Computed values

When MgMn$_4$Sn [F$\bar{4}$3m] is calculated with AM05 (remark: doubtful: it includes the strain energy of another functional's geometry), the formation energy is 0.17 eV/atom.

We ran DFT-HSE06 on KAgHfF6 [P312] and found that its min. optical phonon freq. at Γ (imag. as negative) is 25.54 1/cm.

We ran DFT-PBEsol on RbBaCO3F [P-6m2] (remark: doubtful: the cell is unstable against strain in DFT) and found that its stiffness matrix element C11 is 51.22 GPa, its stiffness matrix element C12 is 58.68 GPa, its stiffness matrix element C13 is 16.61 GPa, its stiffness matrix element C33 is 85.40 GPa, its stiffness matrix element C44 is 10.53 GPa and its Hill-averaged shear modulus G$_H$ is 10.17 GPa.

When ordered GaP$_{0.25}$As$_{0.75}$ [Pm] is calculated with r2SCAN0, the computed electronic band gap is 2.44 eV. Measurements on GaP0.25As0.75 (alloy, F-43m) find a band gap of 1.72 eV (film, photoluminescence).

We ran vdW-DF-C09 on BaFeSO [P2$_1$/m] and found that its magnetization M is 0.00 μB per atom.

We ran DFT-PBEsol on YTaO$_4$ (yttrium orthotantalate) [C2/m] (remark: doubtful: two programs disagree under PBEsol) and found that its hole eff. mass (directional harmonic avg.) is 7.887 mₑ.

When AgAl$_4$Si [P4/mmm] is calculated with DFT-HSE06, the formation energy is 0.08 eV/atom.

We ran DFT-r2SCAN on Ga$_2$AlN$_2$As [P3m1] and found that its min. optical phonon freq. at Γ (imag. as negative) is 46.48 1/cm.

We ran PET-OMat-S (machine-learned potential) on MgLaCu$_2$P$_2$ [P$\bar{3}$m1] (remark: without LO-TO splitting) and found that its ω$_{max}$(Γ) is 309 1/cm.

When γ-P3N5 [Imm2] (at 16 GPa) is calculated with DFT-r2SCAN, the min. optical phonon freq. at Γ (imag. as negative) is 285.3 1/cm, the lattice thermal conductivity at 300 K, averaged over x, y and z is 126.2 W/(m K) and the average lattice thermal conductivity of the isotopically pure crystal at 300 K is 126.5 W/(m K).

We ran GLLB-SC on Mg$_3$BN$_3$ (magnesium boronitride) [P4/mmm] and found that its computed electronic band gap is 1.75 eV.

We ran DFT-PBEsol on Na$_2$CdSTe [P3m1] (applied [1$\bar{1}$00]–[0001] shear of +3.38%) and found that its min. optical phonon freq. at Γ (imag. as negative) is 73.30 1/cm.

We ran DFT-r2SCAN on ordered In$_{0.5}$Ga$_{0.5}$N [I$\bar{4}$2d] (+0.5% isotropic strain within the (001) plane) and found that its volume per atom is 13.4 A^3/atom.

We ran MACE-MPA-0 (machine-learned potential) on Mg$_2$NbCu$_3$ [P4/mmm] and found that its min. optical phonon freq. at Γ (imag. as negative) is 91.32 1/cm.

We ran DFT-r2SCAN on Sc$_2$PBi [P6$_3$/mmc] (+0.5% isotropic strain within the (11$\bar{2}$0) plane) and found that its a-axis lattice constant is 3.934 angstrom, its lattice constant c is 13.64 angstrom, its theoretical density is 6.023 g/cm^3, its mean distance to the closest neighbouring atom is 2.759 angstrom, its minimum first-shell distance around Bi is 3.007 angstrom and its longest Bi–neighbour distance in the first coordination sphere is 3.009 angstrom.

We ran DFT-PBEsol on SrPdMg [P-6m2] (remark: without LO-TO splitting) and found that its ω$_{max}$(Γ) is 262 1/cm.